Simulation summary

formula; symmetry; theory; V/N [Å³/atom]; observed
WMo2NiB3; Cmcm; r²SCAN; 10; -
calcium-ferrite-type CaGa2O4; -; r2SCAN+rVV10; 10; CaGa2O4 (P21/c): volume = 13.29 Å³/atom (diffraction)